Simulation summary

Lu2GaAlO6 (R3, rhombohedral); PBE; volume per atom: 11.3 Å³ per atom
RhPb (P6_3/mmc, hexagonal); PET-OMat-S (machine-learned potential); volume per atom: 21.3 Å³ per atom [expt.: RhPb (P6/mmm): volume = 20.61 Å³/atom (diffraction)]
barium orthoplumbate (Pbam, orthorhombic); MACE-MPA-0 (machine-learned potential); volume per atom: 18.5 Å³ per atom [expt.: Ba2PbO4 (I4/mmm): volume = 17.44 Å³/atom (diffraction)]
Hg2SSe (P-4m2, tetragonal); r2SCAN; volume per atom: 27.9 Å³ per atom